| formula | symmetry | case | experimental value | functional | remark | result |
|---|---|---|---|---|---|---|
| CsBrCl | I4/mmm | - | - | r2SCAN meta-GGA | - | volume 41.9 Å³ per atom |
| LiHgReO4 | F-43m, No. 216 | - | - | r2SCAN meta-GGA | - | crystallographic density Dx 5.03 g/cc; cohesive energy 4.66 eV per atom |
| MgV2O4 | Ama2, No. 40 | - | - | r2SCAN+U | - | calculated VBM–CBM gap 1.35 eV |
| AgInSnSe4 | I-4, No. 82 | - | - | HSE06+D3 | - | net magnetic moment μ 0.00 μB per atom |
| CsBi2BS5 | C2/m, No. 12 | non-spin-polarized | - | r2SCAN+rVV10 | - | crystallographic density Dx 4.90 g/cc; cohesive energy 3.72 eV per atom |
| lithium fluoride (LiF) | P6_3/mmc, No. 194 | - | LiF (cubic, Fm-3m): formation enthalpy = -612.1 kJ/mol (298 K) | HSE06 hybrid DFT | - | E_f -3.02 eV per atom |
| scheelite-type rubidium metaperiodate | - | - | density = 3.918 g/cm³ (tetragonal, given as specific gravity) | r2SCAN meta-GGA | - | crystallographic density Dx 4.01 g/cc; cohesive energy 2.99 eV per atom |
| post-perovskite sodium trifluorozincate | Cmcm, No. 63 | - | - | HSE06 hybrid DFT | - | calculated minimum vertical gap between the valence and conduction bands 6.88 eV; crystallographic density Dx 4.16 g/cc; energy above the convex hull of competing phases 18 meV atom⁻¹ |
| inverse Heusler Mn2RuSn | F-43m | - | - | r2SCAN meta-GGA | - | crystallographic density Dx 8.86 g/cc; energy above the convex hull of competing phases 24 meV atom⁻¹; cohesive energy 4.13 eV per atom; density of states at the Fermi energy 0.73 per eV per atom |
| AgBaSeF | P4/nmm | - | - | r2SCAN+rVV10 | - | volume 22.0 Å³ per atom |
| InOsO4 | P-42_1m, No. 113 | - | - | r2SCAN meta-GGA | - | volume 11.8 Å³ per atom |
| NaVO2 | Pnma, No. 62 | - | - | r2SCAN+U | - | volume 12.4 Å³ per atom |
| Cr2VF6 | C2 | - | - | PBE+U | - | calculated minimum vertical gap between the valence and conduction bands 2.13 eV |
| CoAlO2(OH)2 | Pmn2_1, No. 31 | - | - | HSE06 hybrid DFT | - | calculated VBM–CBM gap 3.63 eV |
| CeCo3Ni2 | P6/mmm, No. 191 | - | - | r2SCAN meta-GGA | - | net magnetic moment μ 0.70 μB per atom |
| LuNi2Sn2 | P2_1/m, No. 11 | - | - | r2SCAN meta-GGA | - | volume 18.7 Å³ per atom |
| Cs5Cd2Tl11 | Amm2, No. 38 | - | - | r2SCAN+rVV10 | - | volume 37.3 Å³ per atom |
| Zr3N3SeCl | R-3m, No. 166 | - | - | HSE06 hybrid DFT | - | calculated minimum vertical gap between the valence and conduction bands 2.63 eV |
| SrHg2Bi | Cmcm, No. 63 | - | - | r2SCAN meta-GGA | - | volume 29.3 Å³ per atom |
| CoSeS | Pmn2_1, No. 31 | - | - | r2SCAN meta-GGA | - | E_f -0.38 eV per atom |
| LiSb(BO3)2 | P-31c, No. 163 | ion: Li, by: vacancy, directions: 1 | - | r2SCAN (on a learned potential's structures, which DFT didn't relax again where its forces were small, with any size correction from that potential's own relaxations) | - | Li migration energy Em (vacancy mechanism) 1.00 eV |
| rubidium lutetium double phosphate (Rb3Lu(PO4)2) | P-3m1, No. 164 | - | - | HSEsol | - | net magnetic moment μ 0.00 μB per atom |
| cubic perovskite rubidium magnesium trifluoride | Pm-3m, No. 221 | - | - | PBEsol's bands and phonons, by Fröhlich's formula | - | Fröhlich parameter max(αe, αh) 9.3 |
| LiTl2ScF6 | P-3m1, No. 164 | - | - | HSE06 hybrid DFT | - | calculated VBM–CBM gap 6.10 eV |
| MgZnO2 | Pna2_1, No. 33 | - | - | DFT (PBE) | - | net magnetic moment μ 0.00 μB per atom |
| FeTiO4 | Cmmm, No. 65 | - | - | r2SCAN+rVV10 | - | volume 10.1 Å³ per atom |
| Ag2AuCl4 | P-1 | - | - | r2SCAN+rVV10 | the magnetic order is undecided | largest site-resolved magnetic moment 0.44 μB; μ_0M_s 0.00 T; magnetic energy difference ΔE = E_other − EFM (lowest-energy other order) -0.9 meV per magnetic atom |
| rutile GeO2 | P42/mnm | - | bulk modulus = 259 GPa (single crystal, ultrasonics) | r2SCAN meta-GGA | - | bulk modulus B 252 GPa |
| CuCoF6 | Imma, No. 74 | - | - | r2SCAN+U | - | volume 15.8 Å³ per atom |
| MgCd2WO6 | R3 | - | - | r2SCANh | - | net magnetic moment μ 0.00 μB per atom |
| caesium tribromide (CsBr3) | Pnma, No. 62 | - | - | r2SCAN+rVV10 | - | volume 37.9 Å³ per atom |
| GeSbI2 | P-3m1, No. 164 | - | - | HSE06 hybrid DFT | - | calculated minimum vertical gap between the valence and conduction bands 0.84 eV |